Computed values

- Ga₂Te₃ (gallium sesquitelluride) (space group Imm2, no. 44): DFT (PBEsol) volume 31 Å³ per atom
- ilmenite-type calcium metastannate: PBEsol+D3 volume 13 Å³ per atom [experiment: volume = 13.29 Å³/atom (diffraction)]
- Zn₃Al (space group Cmmm, no. 65): optPBE-vdW volume 16 Å³ per atom
- NbNi₂In (space group P4/mmm, no. 123): vdW-DF-cx volume 15 Å³ per atom
- AuZn (space group P4/nmm, no. 129): SG4 volume 16 Å³ per atom [experiment: AuZn (Pm-3m): volume = 15.48 Å³/atom (diffraction)]
- In₃Ga (space group Pm3̄m, no. 221): PET-OMAD-S (machine-learned potential) volume 24 Å³ per atom
- MgI2 (space group R-3m): r²SCAN+D3(BJ) volume 34 Å³ per atom [experiment: MgI2 (P-3m1): volume = 34.18 Å³/atom (150 K, diffraction)]
- Ca₃Al₂As₄ (space group C2/c, no. 15): DFT-LDA volume 23 Å³ per atom
- NaCuGa₂O₄ (space group P6̄m2, no. 187): r2SCAN meta-GGA volume 12 Å³ per atom
- Na₂TiCrS₄ (space group P2/m, no. 10): HSE06 hybrid DFT volume 18 Å³ per atom
- gamma-copper monobromide (space group F4̄3m, no. 216): PBEsol+SOC volume 22 Å³ per atom [experiment: volume = 23.03 Å³/atom (diffraction)]
- Na2BiInS4 (space group P2/m): HSE12s volume 22 Å³ per atom
- rock-salt YN (space group Fm-3m), +1% biaxial strain in the (001) plane: r2SCAN meta-GGA volume 15 Å³ per atom [experiment: unstrained YN (Fm-3m): volume = 14.65 Å³/atom (diffraction)]
- MgWPd₆ (space group P4/mmm, no. 123): PET-OMAD-S (machine-learned potential) volume 15 Å³ per atom
- Zr₂PdNiCu₂In₂ (space group P4̄m2, no. 115): HSE06 hybrid DFT volume 17 Å³ per atom
- VCrNi₈ (space group P4/m, no. 83), under biaxial strain of +2.4% in the (001) plane: DFT (PBEsol) volume 11 Å³ per atom
- Sr₄SbTe₂Cl (space group I4/mmm, no. 139), under biaxial strain of -2.4% in the (100) plane: r2SCAN meta-GGA volume 35 Å³ per atom
- Ba2SrAl2As4 (space group C2/m): DFT (PBEsol) volume 27 Å³ per atom
- ScZn₂SbO₆ (space group R3, no. 146), [0001] axis strained uniaxially by +3.6%: MACE-MPA-0 (machine-learned potential) volume 12 Å³ per atom
- ScZrRuRh (space group F4̄3m, no. 216): HSE06 hybrid DFT volume 17 Å³ per atom
- CoPS (cobalt phosphosulphide) (space group Pmn2₁, no. 31): DFT-LDA volume 13 Å³ per atom
- α-strontium metasilicate (space group C2/c, no. 15), under biaxial strain of -1.6% in the (100) plane: PET-OMAD-S (machine-learned potential) volume 14 Å³ per atom [experiment: unstrained SrSiO3 (C2/c): volume = 14.87 Å³/atom (293 K, diffraction)]
- HfPtNiGa (space group P-6m2): HSE06 hybrid DFT volume 16 Å³ per atom
- CaGa₂O₄ (monocalcium gallate) (space group Fd3̄m, no. 227): r2SCAN meta-GGA volume 12 Å³ per atom [experiment: CaGa2O4 (P21/c): volume = 13.29 Å³/atom (diffraction)]
- SrMg₃SnN₄ (space group Cm, no. 8), under biaxial strain of +0.75% in the (001) plane: HSE06 hybrid DFT volume 14 Å³ per atom
- GaGeP (space group P3m1, no. 156): r²SCAN+SOC volume 21 Å³ per atom
- YScAu₂Ge₂ (space group P3m1, no. 156), under biaxial strain of -0.8% in the (0001) plane: r2SCAN meta-GGA volume 20 Å³ per atom
- CuZn₃Te₄ (space group P4̄3m, no. 215), under biaxial strain of +2% in the (110) plane: DFT (PBEsol) volume 27 Å³ per atom
- GaBiS2 (space group P2/c): DFT (PBEsol) volume 22 Å³ per atom
- Nb2Cu (space group P4/nmm): MS-PBEl volume 16 Å³ per atom
- Y2Ni2GeSi (space group P-6m2): DFT-LDA volume 17 Å³ per atom
- Ba2GeO4 (space group I4/mmm): DFT (PBEsol) volume 15 Å³ per atom